When GeMoCSn in R3m, rhombohedral is calculated with vdW-DF-cx, the density of electronic states g(E) within roughly 0.2 eV on either side of the Fermi level is 0.884 states/eV per atom and the average Fermi velocity is 3.846 10⁵ m/s.
We ran DFT (PBEsol) on aluminum selenide (Al$_{2}$Se$_{3}$) in R$\bar{3}$c, rhombohedral and found that its average volume per atom is 20.4 Å³ per atom. When Al2Se3 (Cc) is measured, the volume is 24.63 Å³/atom (diffraction).
We ran DFT (PBE) on a 2D slab of GaInSe$_{2}$ and found that its lattice parameter a is 3.943 Å, its avg. NN distance r$_{NN}$ is 2.592 Å and its thickness between the outermost atoms is 5.123 Å.
When TiZrSiGe in Pmmm, orthorhombic is calculated with DFT (PBEsol), the lattice parameter a is 3.783 Å, the b lattice parameter is 4.619 Å, the c-axis length is 7.552 Å, the ρ$_{calc}$ is 6.036 g/cm^3 and the avg. NN distance r$_{NN}$ is 2.634 Å.
When TiBaTe$_{2}$H$_{2}$ in Pmm2, orthorhombic ((100) biaxial strain, ε = +2.25%) is calculated with DFT (PBEsol), the average volume per atom is 19.9 Å³ per atom.
We ran DFT (PBE) on NaCl-type indium monotelluride (under 3 GPa pressure) and found that its density of electronic states g(E) within roughly 0.2 eV on either side of the Fermi level is 0.460 states/eV per atom.
We ran r2SCAN+rVV10 on gallium nitride (GaN) in P6$_{3}$/mmc, hexagonal (under 1.5 GPa pressure) and found that its average volume per atom is 14.6 Å³ per atom. In experiments on GaN (P63mc) at ambient pressure, the volume is 11.52 Å³/atom (diffraction).
We ran non-SCC DFTB (tight binding) on orthorhombic tridymite (silica) in C222$_{1}$, orthorhombic and found that its frequency of the lowest Γ-point optical mode (negative values denote imaginary frequencies) is 57.30 cm^-1.
We ran PET-OMat-S (machine-learned potential) on Hg$_{9}$Co$_{2}$K in P6/mmm, hexagonal and found that its C$_{44}$ is 13.75 GPa.
We ran DFT (PBE) on PZT 50/50 (Pb$_{2}$ZrTiO$_{6}$) in P4/mmm, tetragonal and found that its formation enthalpy is -2.35 eV per atom.
We ran r2SCAN meta-GGA on a 2D slab of platinum diselenide (PtSe$_{2}$) (same cell size and shape as HfSe$_{2}$) and found that its calculated E$_{gap}$ is 1.54 eV.
When Na$_{9}$Si$_{4}$ in Cmcm, orthorhombic is calculated with DFT-LDA (remark: doubtful: it includes the strain energy of another functional's geometry), the formation enthalpy is 0.08 eV per atom.
We ran r2SCAN meta-GGA on CoFe$_{3}$ in R$\bar{3}$m, rhombohedral and found that its total magnetic moment per atom is 2.38 μB per atom. Measurements on CoFe3 (phase not stated) find a saturation moment per atom of 2.5 μB (approximate peak value of Fe-Co alloys near this composition).
We ran PET-OMat-S+D3(BJ) (machine-learned potential) on NbTaLi$_{2}$O$_{6}$ in R3, rhombohedral (uniaxially strained by +1.6% along [0001], zero transverse strain) and found that its strain energy is 2.082 meV/atom and its σ$_{uniaxial}$ (tensile > 0) is 3.869 GPa.
We ran DFT (PBE) on hexagonal CsMgCl3 in P63/mmc (-0.75% uniaxial strain along [0001]) and found that its average volume per atom is 29.9 Å³ per atom.
We ran PET-OMat-S (machine-learned potential) on AlB2-type HfB2 in P6/mmm (+3% uniaxial strain along [0001], other dimensions held) (remark: without LO-TO splitting) and found that its ω$_{max}$(Γ) is 790 cm^-1.